First-principles data

1. beta-manganese dioxide: r²SCAN+U formation energy from the elements -1.84 eV atom⁻¹; vs experimental value: formation enthalpy -520.03 kJ/mol (pyrolusite, 298 K)
2. CaMgTeSe in R3m: r²SCAN+rVV10 formation energy from the elements -1.64 eV atom⁻¹
3. CsYIr4Ge4 in P4/mmm: r²SCAN+rVV10 formation energy from the elements -0.57 eV atom⁻¹
4. Y2MoO6 in P321: r²SCAN+U formation energy from the elements -3.13 eV atom⁻¹
5. scheelite-type hafnium silicate: HSEsol formation energy from the elements -3.35 eV atom⁻¹; vs experimental value: HfSiO4 (I41/amd): formation enthalpy -2050 kJ/mol (powder, 298 K, drop solution calorimetry)
6. PbTiSnO6 in P-1: r²SCAN+rVV10 formation energy from the elements -2.10 eV atom⁻¹
7. CsNi20N4 in Cmmm: DFT (r2SCAN) formation energy from the elements 0.05 eV atom⁻¹
8. AgScSnSe2S2 in Imma: r²SCAN+rVV10 formation energy from the elements -0.99 eV atom⁻¹